Computed values

[DFT (LDA)] O6SnSr2Ti in I4/m, #87, -1% biaxial strain in the (100) plane: volume = 12 A^3/atom
[PET-OMat-S (machine-learned potential)] Ge2NiRu in P21, #4, -1.6% biaxial strain in the (010) plane: volume = 14 A^3/atom
[MACE-MPA-0 (machine-learned potential)] O6Si2Sn in C2, #5: volume = 15 A^3/atom
[DFT (r2SCAN)] NaSnN in P63mc: volume = 17 A^3/atom [experiment: volume 17.44 Å³/atom (220 K, diffraction)]
[DFT (PBEsol)] CdMgS4Zn2 in P3m1, #156, +1% biaxial strain in the (0001) plane: volume = 22 A^3/atom
[PET-MAD-S 1.6+D3(BJ) (machine-learned potential)] In7NP6 in Imm2: volume = 24 A^3/atom
[PBE+D3(BJ)] CdSeTeZn in Pmm2, #25: volume = 28 A^3/atom
[DFT (r2SCAN)] InGa2As3 in P3m1: volume = 25 A^3/atom
[PET-OMat-S (machine-learned potential)] BiO6Pb2V in P4/mmm, #123 (remark: not the ground state): volume = 15 A^3/atom [experiment: BiO6Pb2V (Pc): volume 16.36 Å³/atom (diffraction)]
[optB88-vdW] S4SnW in P-6m2, #187: volume = 21 A^3/atom
[WC] I5Mg4P in P-62m, #189: volume = 34 A^3/atom
[DFT (PBEsol)] AgF2H in R-3m, #166, at 8 GPa: volume = 10 A^3/atom
[DFT (PBEsol)] C3NZr4 in R-3m, #166: volume = 13 A^3/atom
[MACE-MPA-0 (machine-learned potential)] V3Mn3Si2 in Pm: volume = 12 A^3/atom
[vdW-DF-cx] Cd2O7Zn5 in R3m, #160: volume = 13 A^3/atom
[SevenNet-0 (machine-learned potential)] AlGaNSb in Pmm2, #25 (remark: doubtful: it relaxed to a cell whose proportions differ from the given one's by over 8%): volume = 19 A^3/atom
[DFT (LDA)] AlCoCu in F-43m, #216: volume = 13 A^3/atom
[SevenNet-0 (machine-learned potential)] cubic perovskite CdCl3Cs: volume = 30 A^3/atom [experiment: volume 28.12 Å³/atom (diffraction)]
[GFN1-xTB (tight binding)] GaAl3As4 in Amm2: volume = 22 A^3/atom
[MACE-MPA-0 (machine-learned potential)] CoIn2Ni in P4/mmm, #123: volume = 15 A^3/atom
[DFT (PBEsol)] hexagonal La2O2S in P-3m1, #164: volume = 19 A^3/atom [experiment: volume 19.70 Å³/atom (diffraction)]
[DFT (PBEsol)] Al2GaInN6Sc2 in C2, #5: volume = 10 A^3/atom
[MACE-MPA-0 (machine-learned potential)] Ag2Al5Ni in Pmm2, #25, -2.4% biaxial strain in the (001) plane: volume = 15 A^3/atom
[rev-vdW-DF2] CdCu3S4 in P4mm, #99: volume = 19 A^3/atom